DFT results

1. PbZrO3 (Pm-3m): LDA lattice constant a 4.108 Å, density 8.299 g/cm³, mean distance to the nearest neighbour 2.224 Å [measured: a = 4.16 Å (cubic perovskite, paraelectric, 523 K), density 7.9826 g/cm³ (cubic perovskite, 520 K, X-ray density from lattice constant)]
2. HgSTe<sub>4</sub> (Pmmn): MACE-MPA-0 (machine-learned potential) volume 32 Å³ per atom
3. PtCu<sub>3</sub>As<sub>2</sub> (P-4m2): MACE-MPA-0 (machine-learned potential) (remark: without LO-TO splitting) highest zone-center phonon frequency 202 cm⁻¹
4. HfGeO<sub>4</sub> (hafnium germanate) (Pmn2<sub>1</sub>): PBEsol volume 18 Å³ per atom [measured: HfGeO4 (I41/a): volume 10.34 Å³/atom (diffraction)]
5. rhombohedral diantimony triselenide: PBE+D3(BJ) formation energy -0.3 eV per atom [measured: Sb2Se3 (orthorhombic, Pnma): formation enthalpy -127 kJ/mol]
6. NiAs-type manganese monoselenide: PBE volume 19 Å³ per atom [measured: MnSe (P63mc): volume 24.70 Å³/atom (diffraction)]
7. ordered ZnSe<sub>0.5</sub>Te<sub>0.5</sub> (P3m1), -1% biaxial strain parallel to (11-20): PBEsol lattice constant a 4.105 Å, lattice constant c 6.716 Å, density 5.665 g/cm³, mean distance to the nearest neighbour 2.474 Å, shortest distance from Zn to its first shell of neighbours 2.426 Å, longest distance from Zn to its first shell of neighbours 2.608 Å
8. sinoite (disilicon dinitride oxide), +2% biaxial strain parallel to (001): PBE+D3(BJ) calculated band gap 5.0 eV
9. ordered Sn<sub>0.25</sub>Ge<sub>0.75</sub>Se (Pm), +1.5% biaxial strain parallel to (001): rev-vdW-DF2 hole mass (harmonic mean over directions) 0.530 m_e, energy relative to the unstrained cell 2.706 meV/atom, mean in-plane stress, positive in tension 1.194 GPa
10. Na<sub>2</sub>TaNbO<sub>6</sub> (Pmm2), under 6 GPa: HSE06@PBE calculated band gap 3.9 eV
11. AuAlSeTe (R3m): SevenNet-0 (machine-learned potential) volume 28 Å³ per atom
12. Al<sub>4</sub>NSb<sub>3</sub> (Cmmm): rSCAN (remark: doubtful: it includes the strain energy of another functional's geometry) formation energy 0.4 eV per atom
13. PbSnF<sub>4</sub> (lead tin tetrafluoride) (R-3m): PBE volume 18 Å³ per atom
14. HgSiNP (P3m1), -0.75% uniaxial strain along [11-20]: rSCAN energy relative to the unstrained cell 0.413 meV/atom, uniaxial stress, positive in tension -0.989 GPa
15. NbCoAl<sub>2</sub> (P4/mmm), ferromagnetic: PBE density of states within about 0.4 eV of the Fermi level 0.746 states/eV per atom, spin polarisation near the Fermi level -21.76 %, largest spin moment on one atom 0.817 μB
16. hcp platinum (P6<sub>3</sub>/mmc): r2SCAN (remark: doubtful: it includes the strain energy of another functional's geometry) energy relative to the fcc structure 59.78 meV/atom
17. ordered Cd<sub>0.25</sub>Zn<sub>0.75</sub>Te (Cm), -1.5% biaxial strain parallel to (001): PET-OMat-S (machine-learned potential) energy relative to the unstrained cell 2.794 meV/atom, mean in-plane stress, positive in tension -0.970 GPa
18. cubic monostrontium ruthenate (Pm-3m): PBEsol volume 12 Å³ per atom [measured: SrRuO3 (Pnma): volume 12.08 Å³/atom (diffraction)]
19. Ba2HgFeS4 (P4/mmm), +1% biaxial strain in the (110) plane: SevenNet-l3i5 (machine-learned potential) energy relative to the unstrained cell 1.394 meV/atom, mean in-plane stress, positive in tension 0.738 GPa
20. MnFeBr<sub>4</sub>, sheet, ΔL/L<sub>0</sub> = +4% along the in-plane direction orthogonal to a shortest lattice vector, other dimensions clamped: RPBE work function 4.9 eV
21. 1T-SnSSe: PET-OMAD-S+D3(BJ) (machine-learned potential) volume 22 Å³ per atom
22. TiRu<sub>2</sub>IrO<sub>8</sub> (P2/m), uniaxial [100] strain of -0.8%: PBE longest distance from Ru to its first shell of neighbours 1.999 Å, mean transverse strain 0.318 %
23. wurtzite CdTe (P63mc): optB88-vdW elastic constant C33 63.87 GPa, elastic constant C44 10.17 GPa, Poisson's ratio (Hill average) 0.353, longitudinal speed of sound in a polycrystal 3.129 km/s, transverse speed of sound in a polycrystal 1.492 km/s, elastic Debye temperature 150.5 K [measured: CdTe (F-43m): Poisson's ratio 0.4, longitudinal speed of sound 3.08 km/s, Debye temperature 158 K (from elastic constants, from measured elastic constants); CdTe (zincblende, F-43m): transverse speed of sound 1.7 km/s (300 K)]
24. BaPbSn<sub>2</sub>O<sub>6</sub> (P4/mmm): PBEsol lowest optical phonon at the zone centre (negative if imaginary) -83.12 cm⁻¹, mean electronic relative permittivity 5.466, long-wavelength refractive index (mean over directions) 2.338
25. MoSeTe (P-6m2), -1.2% biaxial strain parallel to (0001): rev-vdW-DF2 lattice constant a 3.375 Å, lattice constant c 13.62 Å, density 7.478 g/cm³, mean distance to the nearest neighbour 2.631 Å, shortest distance from Se to its first shell of neighbours 2.556 Å, longest distance from Se to its first shell of neighbours 2.556 Å
26. Nb<sub>2</sub>MnCoSb<sub>2</sub> (R3m), uniaxial [11-20] strain of -1.5%: PBE lattice constant a 4.240 Å, lattice constant c 20.68 Å, density 8.491 g/cm³, mean distance to the nearest neighbour 2.550 Å, shortest distance from Nb to its first shell of neighbours 2.504 Å, longest distance from Nb to its first shell of neighbours 2.994 Å
27. PbSn (Pm-3m): r2SCAN formation energy 0.2 eV per atom
28. AlGaP2 (P-4m2), -2.25% uniaxial strain along [110]: LDA lowest optical phonon at the zone centre (negative if imaginary) 114.8 cm⁻¹
29. Fe<sub>2</sub>CoNi (Pmmm), uniaxial [010] strain of -1%: PBEsol longest distance from Co to its first shell of neighbours 2.515 Å
30. wurtzite GaAs (P63mc): PBEsol shear modulus (Hill average) 40.99 GPa, Young's modulus (Hill average) 103.1 GPa, elastic constant C11 131.1 GPa, elastic constant C12 47.16 GPa, elastic constant C13 31.86 GPa [measured: GaAs (F-43m): shear modulus 46.6 GPa; GaAs (zincblende, F-43m): Young's modulus 120 GPa]
31. 8H-ZnS (P63mc), -0.8% biaxial strain in the (0001) plane: r2SCAN strain normal to the (0001) plane 0.495 %
32. MgZn<sub>2</sub>O<sub>3</sub> (P3m1): r2SCAN formation energy -2.0 eV per atom